Calculated properties

CdCN₂ (cadmium carbodiimide) (#166) | HSE | calculated energy gap: 3.65 eV
Li₅Ga₄ (#164) | r²SCAN | ΔEf: -0.37 eV atom⁻¹
Na₂LiVO₄ (#7) | r²SCAN | V/N: 13.0 Å³ per atom
MnRhGe (#46) | r²SCAN | ΔEf: -0.53 eV atom⁻¹
Ba2Mn3As4 (Ibam) | r²SCAN | max. atomic moment: 3.86 μB | magnetization: 0.00 T | abs((N_↑ − N_↓)/(N_↑ + N_↓)) at EF: 0.0 % | energy by which FM order is favored over the best competing order: -117 meV per magnetic atom
CaAu₂Ge₂ (#139) | GGA-PBE | V/N: 21.2 Å³ per atom; vs measured: volume 20.08 Å³/atom (diffraction)
BiMnF8 (Imm2) | r2SCAN+U+rVV10 | V/N: 13.5 Å³ per atom
HgWO₄ (mercuric tungstate) (#113) | r2SCANh | calculated minimum direct band gap: 2.42 eV | ρ_calc: 9.32 g/cm³ | decomposition energy (negative if stable): 158 meV per atom; vs measured: HgWO4 (monoclinic, C2/c): density 9.212 g/cm³